Simulation summary

cubic GaRbH₄ (F4̄3m, no. 216) (at the lattice parameters of CsGaH₄) was studied in r2SCAN meta-GGA (remark: without LO-TO splitting), where its ω_max(Γ) equals 1844 cm⁻¹. Within PET-OMAD-S (machine-learned potential), infinite-layer SrCuO2 (P4/mmm) (+0.8% biaxial strain in the (001) plane) (remark: without LO-TO splitting) is found to have an ω_max(Γ) of 477 cm⁻¹. In the lab, unstrained SrCuO2 (Cmcm) shows a highest zone-centre phonon of 580 cm⁻¹ (single crystal, polarized far-infrared reflectivity fit). trigonal PtHfSe₃Te (P3m1, no. 156) (+1.5% (0001) biaxial strain, out-of-plane dimension fixed) was studied in rVV10 (remark: without LO-TO splitting), where its ω_max(Γ) equals 195 cm⁻¹. tetragonal CuTiHf (I4mm, no. 107) was studied in r2SCAN meta-GGA (remark: without LO-TO splitting), where its ω_max(Γ) equals 246 cm⁻¹. orthorhombic MoZrSi (Fmmm, no. 69) was studied in PET-OMAD-S (machine-learned potential) (remark: without LO-TO splitting), where its ω_max(Γ) equals 419 cm⁻¹. Within PET-OMAD-S (machine-learned potential), orthorhombic HgCu₂GeSe₂Te₂ (Fmm2, no. 42) (+1.6% (010) biaxial strain, out-of-plane dimension fixed) (remark: without LO-TO splitting) is found to have an ω_max(Γ) of 222 cm⁻¹. Within DFT (PBEsol), Ba2O5I (C2) (on the lattice of Sr2O5I) (remark: without LO-TO splitting) is found to have an ω_max(Γ) of 680 cm⁻¹. monoclinic V₂S₅ (P2₁/m, no. 11) ((001) biaxial strain, ε = -0.5%) was studied in r2SCAN+D3(BJ) (remark: without LO-TO splitting), where its ω_max(Γ) equals 563 cm⁻¹. tetragonal Al₃Ru₂Ca (P4/mmm, no. 123) was studied in r2SCAN meta-GGA (remark: without LO-TO splitting), where its ω_max(Γ) equals 397 cm⁻¹. tetragonal ZnBeGe₂Sb₄ (I4̄, no. 82) was studied in r2SCAN meta-GGA (remark: without LO-TO splitting), where its ω_max(Γ) equals 469 cm⁻¹. trigonal Sn₂Co₂Ge (P3̄m1, no. 164) was studied in r2SCAN meta-GGA (remark: without LO-TO splitting), where its ω_max(Γ) equals 204 cm⁻¹. Within r2SCAN meta-GGA, hexagonal La₂O₃ (+5.4% shear, axes [11̄00] and [0001]) (remark: without LO-TO splitting) is found to have an ω_max(Γ) of 447 cm⁻¹. As measured, unstrained La2O3 (P-3m1) has a highest zone-centre phonon of 408 cm⁻¹ (single crystal, Raman spectroscopy). monoclinic In₄AgAu (P2/m, no. 10) (at the lattice parameters of AuAgSn₄) was studied in DFT (PBEsol) (remark: without LO-TO splitting), where its ω_max(Γ) equals 133 cm⁻¹. Within DFT (PBEsol), orthorhombic AgRu₃Ti₄ (Pmmm, no. 47) (remark: without LO-TO splitting) is found to have an ω_max(Γ) of 311 cm⁻¹. tetragonal AgSrSCl (P4/nmm, no. 129) (uniaxial strain ∥ [001]: +1.2%) was studied in DFT (PBEsol) (remark: without LO-TO splitting), where its ω_max(Γ) equals 271 cm⁻¹. Within DFT (PBEsol), orthorhombic tridymite (SiO₂) (C222₁, no. 20) (uniaxial strain ∥ [001]: -3%) (remark: without LO-TO splitting) is found to have an ω_max(Γ) of 1240 cm⁻¹. As measured, unstrained SiO2 (rutile (stishovite), P42/mnm) has a highest zone-centre phonon of 967 cm⁻¹ (Raman scattering). Within DFT (PBEsol), NaCl-type BaO ((001) biaxial strain, ε = +1.2%) (remark: without LO-TO splitting) is found to have an ω_max(Γ) of 114 cm⁻¹. Experimentally, unstrained BaO (Fm-3m) has a highest zone-centre phonon of 146 cm⁻¹ (infrared TO mode). tetragonal SnZnAg₂S₄ (I4̄2m, no. 121) ((001) biaxial strain, ε = +0.5%) was studied in PET-OMAD-S (machine-learned potential) (remark: without LO-TO splitting), where its ω_max(Γ) equals 327 cm⁻¹. Within HSE06 hybrid DFT, rocksalt CdO (uniaxial strain ∥ [001]: -1.6%) (remark: without LO-TO splitting) is found to have an ω_max(Γ) of 294 cm⁻¹. Experiment gives unstrained CdO (rocksalt, Fm-3m) a highest zone-centre phonon of 262 cm⁻¹ (infrared measurements). monoclinic RhNb (P2/m, no. 10) (at 12 GPa) was studied in DFT (PBEsol) (remark: without LO-TO splitting), where its ω_max(Γ) equals 242 cm⁻¹. Within HSE06 hybrid DFT, cubic CoRhFeSi (F4̄3m, no. 216) (+2% axial strain along [001] at fixed cross-section) (remark: without LO-TO splitting) is found to have an ω_max(Γ) of 277 cm⁻¹. tetragonal CuZn₄ (I4/mmm, no. 139) was studied in MACE-MPA-0 (machine-learned potential) (remark: without LO-TO splitting), where its ω_max(Γ) equals 164 cm⁻¹. tetragonal Ga₃InBa (I4̄m2, no. 119) (+3% (001) biaxial strain, out-of-plane dimension fixed) was studied in r2SCAN meta-GGA (remark: without LO-TO splitting), where its ω_max(Γ) equals 181 cm⁻¹. YHf2N3 (P-3m1) (-2% uniaxial strain along [0001]) was studied in r2SCAN meta-GGA (remark: without LO-TO splitting), where its ω_max(Γ) equals 538 cm⁻¹. Within rVV10, monoclinic As₂Se₃ (C2/m, no. 12) (uniaxial strain ∥ [100]: +1.5%) (remark: without LO-TO splitting) is found to have an ω_max(Γ) of 227 cm⁻¹. tetragonal Au₆PdAg (I4/mmm, no. 139) was studied in DFT (PBEsol) (remark: without LO-TO splitting), where its ω_max(Γ) equals 174 cm⁻¹. Within r2SCAN meta-GGA, tetragonal ZnAg₂SiTe₄ (I4̄, no. 82) (at the lattice parameters of Ag₂ZnTiTe₄) (remark: without LO-TO splitting) is found to have an ω_max(Γ) of 325 cm⁻¹. triclinic KB₃S₅ (P1, no. 1) was studied in r2SCAN meta-GGA (remark: without LO-TO splitting), where its ω_max(Γ) equals 967 cm⁻¹. Within DFT (PBEsol), tetragonal AuPtPd₂ (P4/mmm, no. 123) (remark: without LO-TO splitting) is found to have an ω_max(Γ) of 204 cm⁻¹. Within DFT (PBEsol), hexagonal VB₂ (remark: without LO-TO splitting) is found to have an ω_max(Γ) of 945 cm⁻¹. Within r2SCAN meta-GGA, cubic ordered LiTa₀.₇₅Nb₀.₂₅O₃ (Im3̄m, no. 229) (remark: without LO-TO splitting) is found to have an ω_max(Γ) of 969 cm⁻¹. orthorhombic Cu₂SiS₃ (Cmc2₁, no. 36) (uniaxial strain ∥ [100]: +1%) was studied in DFT (PBEsol) (remark: without LO-TO splitting), where its ω_max(Γ) equals 538 cm⁻¹.